First-principles data

crystal & symmetry & system & observed & theory & remark & magnetic moment [μB/atom] \\
\hline
C1 Co1 Zr1 (10$\bar{1}$0) & No. 189 & 20.6 Å slab & - & HSE12s & - & 0.50 \\
trirutile Cr$_{2}$WO$_{6}$ (100) & - & 6.8 Å slab & - & HSE & not the ground state & 0.67 \\
Co2 Ni3 Pt1 (0001) & No. 166 & 18.5 Å slab & - & HSE & doubtful: the cells may be in different spin or electronic states, so their differences needn't come from the stated change & 1.20 \\
Co1 Cr1 V4 (110) & No. 123 & 6.1 Å slab & - & GGA-PBEsol & - & 0.20 \\
manganese disulphide & No. 164 & two-dimensional crystal, 3 layers thick & - & LDA (VWN) & - & 0.96 \\
Mn3Ni2 & P4/mmm & - & - & r²SCAN & - & 2.64 \\
Ni6 Pd3 Pt1 & No. 6 & - & - & HISS & doubtful: the cells may be in different spin or electronic states, so their differences needn't come from the stated change & 0.74 \\
MnNi4Ge & C2/m & (100) surface, 7.5 Å film & - & r²SCAN & - & 0.96 \\
Au1 Cr1 Te2 (10$\bar{1}$0) & No. 166 & 4.6 Å slab & - & HSE & - & 0.79 \\
NaCl-type plutonium antimonide & - & - & saturation moment per atom = 0.34 μB (single crystal, 5 K, SQUID magnetization) & HSE & - & 2.53 \\
Co1 Fe2 Pt3 & - & slab model of the (010) surface, thickness ≈ 11 Å, indexed as {110} in the underlying tetragonal cell, Cu substituted for the outermost Fe & - & GGA-PBEsol & - & 1.25 \\
gadolinium sesquitelluride & No. 62 & - & - & LDA+U & - & 2.80 \\